Simulation summary

alpha-tetrathiafulvalene (C<sub>6</sub>H<sub>4</sub>S<sub>4</sub>); r2SCAN+rVV10 (remark: doubtful); average electron effective mass: 1.30 m_e
CsCl-type NiMn, biaxially strained by +0.5% in the (001) plane; DFT (LDA); magnetization M: 2.09 μB per atom
Cr<sub>2</sub>TaNbC<sub>4</sub> (space group R3m, #160), 20% unlike-species pairs, R3m ordering; DFT-PBEsol; magnetization M: 0.32 μB per atom
Mn<sub>3</sub>Fe<sub>3</sub>PdNi (space group Cmcm, #63), under an applied pressure of 1.5 GPa; DFT-PBEsol; volume per atom: 11.8 Å^3/atom
MgZnSSe (space group P2/m, #10); DFT-PBEsol; formation energy: -0.91 eV atom⁻¹
ZrS<sub>2</sub> (space group R-3m, #166); DFT (LDA); volume per atom: 21.7 Å^3/atom
NpGa3 (space group P4/mmm), +2.25% uniaxial strain along [110], other dimensions held; hybrid DFT (HSE06) (remark: not the ground state); magnetization M: 0.00 μB per atom
Rb<sub>2</sub>PbF<sub>2</sub>I<sub>4</sub> (space group I4/mmm, #139), in the unit cell of Cs<sub>2</sub>PbF<sub>2</sub>I<sub>4</sub>; DFT (r2SCAN); calculated electronic band gap: 0.55 eV
C<sub>2</sub>H<sub>4</sub>N<sub>4</sub> (space group P2<sub>1</sub>/c, #14), under an applied pressure of 0.5 GPa; rVV10; minimum optical phonon frequency ω<sub>min</sub> at the Γ point (imaginary modes negative): 42.36 cm-1
Sc<sub>5</sub>GeSeS<sub>4</sub> (space group C2/m, #12), biaxially strained by +3.6% in the (010) plane; hybrid DFT (HSE06); electronic density of states near the Fermi level (within about 0.4 eV): 0.200 states/eV per atom; E<sub>strain</sub>: 27.50 meV/atom; mean in-plane stress σ<sub>∥</sub> (positive = tensile): 5.558 GPa
MnCo<sub>2</sub>InN (space group P4/mmm, #123), -0.8% uniaxial strain parallel to [001]; MACE-MPA-0 (machine-learned potential); E<sub>strain</sub>: 0.568 meV/atom; applied uniaxial stress (σ > 0 for tension): -1.925 GPa
2H delafossite CuGaO<sub>2</sub>, +1% uniaxial strain parallel to [0001]; DFT-PBEsol; volume per atom: 11.0 Å^3/atom; vs expt.: unstrained CuGaO2 (R-3m): volume = 11.32 Å³/atom (diffraction)
Pt2SnGeSe2 (space group P21), -1.5% biaxial strain in the (001) plane; hybrid DFT (HSE06); calculated electronic band gap: 0.74 eV
TiW2CrN4 (space group P3m1), -2.4% biaxial strain in the (0001) plane; DFT-PBEsol; volume per atom: 9.1 Å^3/atom
Co<sub>4</sub>Pt<sub>5</sub>Cu (space group P4/mmm, #123), biaxially strained by +2% in the (001) plane; DFT (LDA); volume per atom: 12.9 Å^3/atom
Co<sub>2</sub>Sn<sub>3</sub>Pb (space group Fmm2, #42), in the unit cell of Rh<sub>2</sub>Sn<sub>3</sub>Pb; PET-OMat-S (machine-learned potential); G<sub>Hill</sub>: 27.37 GPa; E<sub>VRH</sub>: 70.05 GPa; Voigt-Reuss-Hill Poisson ratio ν<sub>VRH</sub>: 0.280; longitudinal sound velocity v<sub>l</sub> (polycrystalline): 3.148 km/s; polycrystalline transverse sound velocity: 1.741 km/s; Θ<sub>D</sub> (elastic): 209.7 K